Calculated properties

Au4InBi (R3), -1.5% biaxial strain in the (0001) plane
functional: DFT (PBEsol)
unit-cell parameter a: 5.478 Å
lattice constant c: 13.92 Å
density: 15.31 g/cm3
nearest-neighbor distance averaged over all atoms: 2.862 Å
shortest Au–neighbor distance in the first coordination shell: 2.811 Å
d_max from Au to its first coordination shell: 3.598 Å

Ge2CO6 (#21)
functional: DFT (PBE)
density: 3.484 g/cm3
nearest-neighbor distance averaged over all atoms: 1.552 Å
unit-cell parameter a: 5.082 Å
unit-cell edge length b: 8.589 Å
lattice constant c: 5.532 Å
Ge-site bond length averaged over the 4 nearest neighbours: 1.754 Å

Al2O3 (R3m)
functional: r2SCAN meta-GGA
lowest Γ-point phonon frequency excluding acoustic modes (imaginary reported as negative): 235.3 1/cm

Zn5SeTe4 (#44), (001) in-plane biaxial strain of +2.25%
functional: DFT (PBEsol)
mean atomic volume: 27.1 A^3/atom

AlBSb2 (#51)
functional: WC
remark: doubtful: it includes the strain energy of another functional's geometry
E_form: 0.72 eV per atom

tetragonal BiOI (P4/nmm)
functional: PBE+D3(BJ)
density: 8.005 g/cm3
nearest-neighbor distance averaged over all atoms: 2.692 Å
unit-cell parameter a: 4.001 Å
lattice constant c: 9.119 Å
Bi-site bond length averaged over the 4 nearest neighbours: 2.353 Å
experimental value: density 7.922 g/cm³, a = 4.018, c = 9.168 Å (tetragonal)

Al2PAs (#8)
functional: DFT (PBEsol)
density: 3.066 g/cm3
nearest-neighbor distance averaged over all atoms: 2.392 Å
unit-cell parameter a: 13.07 Å
unit-cell edge length b: 3.944 Å
lattice constant c: 6.825 Å
angle β between the conventional lattice vectors a and c: 100.1 deg

CoNiGeSi (#99)
functional: DFT (PBEsol)
remark: doubtful
near-Fermi-level density of states (DOS, window half-width ≈ 0.2 eV): 0.474 states/eV per atom

zinc-blende InN
functional: PBE+D3
mean atomic volume: 15.7 A^3/atom
experimental value: InN (P63mc): volume 15.39 Å³/atom (diffraction)

SrCaRu2O6 (#123), at 8 GPa
functional: r2SCAN meta-GGA
remark: doubtful
magnetic moment: 0.40 μ_B/atom

rock-salt GaN (Fm-3m)
functional: HSE06+D3(BJ)
theoretical bandgap: 1.63 eV
experimental value: GaN (2H, P63mc): band gap 3.4 eV

WMoO6 (#25), (001) in-plane biaxial strain of +1.2%
functional: DFT (PBEsol)
remark: doubtful: the gap is so narrow that the bands may be crossed or inverted
theoretical bandgap: 0.11 eV

NbAl (#141)
functional: DFT (PBE)
density: 5.879 g/cm3
nearest-neighbor distance averaged over all atoms: 2.787 Å
unit-cell parameter a: 3.941 Å
lattice constant c: 8.722 Å
Nb-site bond length averaged over the 12 nearest neighbours: 2.888 Å

NiSe (R-3m)
functional: DFT (PBEsol)
near-Fermi-level density of states (DOS, window half-width ≈ 0.4 eV): 0.797 states/eV per atom
highest spin moment of any atom: 0.000 Bohr magnetons

Sr2ZrPbO6 (#123)
functional: DFT (PBE)
theoretical smallest direct gap: 1.884 eV

HfZrO4 (P2/c)
functional: SevenNet-l3i5+D3(BJ) (machine-learned potential)
mean atomic volume: 14.3 A^3/atom

rock-salt HfN (Fm-3m)
functional: revTPSS
near-Fermi-level density of states (DOS, window half-width ≈ 0.2 eV): 0.300 states/eV per atom
average Fermi velocity: 10.99 10⁵ m/s

V3Ir (#223), lattice fixed to that of Ti3Ir
functional: DFT (PBE)
remark: doubtful
near-Fermi-level density of states (DOS, window half-width ≈ 0.2 eV): 0.745 states/eV per atom

Nb, (001) in-plane biaxial strain of -1.5%
functional: WC
near-Fermi-level density of states (DOS, window half-width ≈ 0.2 eV): 1.450 states/eV per atom
average Fermi velocity: 5.775 10⁵ m/s

InGa3AlSb5 (#44)
functional: r2SCAN meta-GGA
remark: doubtful: it includes the strain energy of another functional's geometry
E_form: -0.21 eV per atom

bcc Fe (Im-3m)
functional: rSCAN
elastic modulus C12: 165.8 GPa
elastic modulus C44: 96.53 GPa
highest spin moment of any atom: 2.726 Bohr magnetons
polycrystalline Poisson's ratio ν (Hill average): 0.351
speed of sound (longitudinal, polycrystalline): 5.836 km s⁻¹
v_t (polycrystal): 2.797 km s⁻¹
experimental value: C12 141 GPa (α, bcc, single crystal, 298 K), C44 118 GPa (cubic, single crystal, 298 K, adiabatic), ordered moment 2.2 μB (bcc, for Fe, 0 K, neutron diffraction), Poisson's ratio 0.28 (welded), longitudinal speed of sound 5.95 km/s (polycrystal, 295 K), transverse speed of sound 3.2 km/s (isotropic average)

RuCoNi2Si8 (Cm)
functional: DFT (PBE)
near-Fermi-level density of states (DOS, window half-width ≈ 0.4 eV): 0.272 states/eV per atom

Ir3NiO6 (#65)
functional: PBE+U
E_form: -1.04 eV per atom

AuAlCl4 (#166)
functional: rVV10
near-Fermi-level density of states (DOS, window half-width ≈ 0.2 eV): 1.109 states/eV per atom